Calculated properties

formula; space group; system; measured; method; remark; result
TiSnS2Se2; Imm2; indium-on-titanium substitution (In_Ti), 1 in every 6 substituted; -; DFT (r2SCAN); -; density of states within about 0.4 eV of the Fermi level 0.302 states/eV per atom
Al2Se3; P3m1; -; Al2Se3 (defect wurtzite, P63mc): band gap = 3.1 eV (300 K); sX-LDA; -; calculated smallest direct gap 2.310 eV
Ti2CrIr; Fm-3m; -; -; r2SCAN+SOC; -; "density of states within about 0.4 eV of the Fermi level 0.649 states/eV per atom; largest spin moment on one atom 1.766 μB; largest orbital moment on one atom, in size 0.026 μB"
Cr3Si-type Mo3Pt; -; -; a = 4.987 Å (diffraction); DFT (r2SCAN); -; lattice constant a 4.985 Å
Hf5C4N; Immm; -; -; PET-OMat-S (machine-learned potential); -; lowest optical phonon at the zone centre (negative if imaginary) 98.93 cm⁻¹
YZrZn2; Fm-3m; La substituting for Y, 1 in 8; -; PET-OMat-S (machine-learned potential); -; substitution energy 0.58 eV
Sn5S6Se4; P3m1; neutral S vacancy (site 5 of 6), 45-atom cell; -; r2SCAN+D3(BJ); -; "mean outward shift of the defect site's first shell of neighbours 0.095 Å; largest shift of a host atom 0.620 Å"
Ti2NbMn3; P4/mmm; vanadium-on-titanium substitution, 1 in every 8 substituted; -; DFT (r2SCAN); doubtful; "density of states within about 0.4 eV of the Fermi level 0.661 states/eV per atom; spin polarisation near the Fermi level -48.77 %; net spin moment of the cell 7.028 μB; largest spin moment on one atom 2.796 μB"
LaAgCuGe2; I-4m2; (100) surface, 8.5 Å film; -; DFT (r2SCAN); -; density of states within about 0.2 eV of the Fermi level 0.474 states/eV per atom
VSnO4(100) surface; I41md; 9.8 Å slab; -; DFT (PBEsol); doubtful; surface energy 0.53 J/m2
NbRh8; I4/mmm; (100) surface, 8.1 Å film; -; DFT (r2SCAN); -; density of states within about 0.2 eV of the Fermi level 1.223 states/eV per atom
BaSrAu4(11-20) surface; P6/mmm; 4.8 Å slab; -; DFT (PBEsol); -; surface energy 0.85 J/m2
Ca3Mg2Ag; C2/m; -; -; r2SCAN-L; -; density of states within about 0.4 eV of the Fermi level 0.779 states/eV per atom
Sb2STe2; Pm; -; -; rVV10; without LO-TO splitting; highest zone-center phonon 226 cm-1
MoO3-II; P21/m; bismuth-on-molybdenum substitution (Bi_Mo), 1 in every 8 substituted; -; DFT (LDA); -; calculated gap between filled and empty levels 0.000 eV
Ti2TaNb3(001) surface; P-1; 13.8 Å slab; -; vdW-DF-cx; -; work function 4.19 eV
Sn; Cmcm; -; Sn (I41/amd): bulk modulus = 58.2 GPa (cast); GFN1-xTB (tight binding); -; bulk modulus 49 GPa
Y3PSb2(100) surface; I4/mmm; 10.5 Å slab; -; DFT (r2SCAN); -; "mean distance to the nearest neighbour 2.893 Å; distance between the film's outermost nuclei 9.113 Å; shortest distance between two atoms 2.766 Å"
Cr4VTe8; P-3m1; bromine-on-tellurium substitution (Br_Te) (4-fold site), 1 in every 16 substituted; -; SevenNet-l3i5 (machine-learned potential); -; substitution energy -0.17 eV
Sn4Ge3; P1; neutral germanium vacancy (V_Ge) (site 6 of 6), tin-rich, 28 atoms/cell; -; hybrid DFT (HSE06); doubtful: it includes the strain energy of another functional's geometry; formation energy 2.35 eV
SrCa2Zn2Ga2(11-20) surface; R-3m; 11.2 Å slab; -; hybrid DFT (HSE06); -; work function 3.39 eV
Fr2Te3; Cmc21; (110) surface, 20.8 Å film; -; hybrid DFT (HSE06); -; "mean distance to the nearest neighbour 3.216 Å; distance between the film's outermost nuclei 20.51 Å; shortest distance between two atoms 2.742 Å"
ScInAl6N8; P3m1; neutral nitrogen vacancy (V_N) (site 1 of 8), 64-atom cell, μi = μi(pure element); -; DFT (r2SCAN); -; formation energy 6.14 eV
BiMnSe3(100) surface; P21/m; 12.0 Å slab; -; mBEEF; doubtful: it includes the strain energy of another functional's geometry; surface energy 0.00 J/m2